Simulation summary

At the r2SCAN+D3(BJ)-ATM level, NbMo7 in Cmmm shows a mean atomic volume of 16 Å^3/atom.
According to PBEsol, PbSn3Se4 in Cmmm has a mean atomic volume of 27 Å^3/atom.
According to SCAN, NbRh in P4/mmm ((100)-plane biaxial strain: +0.8%) has a mean atomic volume of 16 Å^3/atom. Experimentally, unstrained NbRh (P4/mmm) has a volume of 15.38 Å³/atom (diffraction).
At the PET-OMat-S+D3(BJ) (machine-learned potential) level, AlGaSe2 in Cm shows a mean atomic volume of 25 Å^3/atom.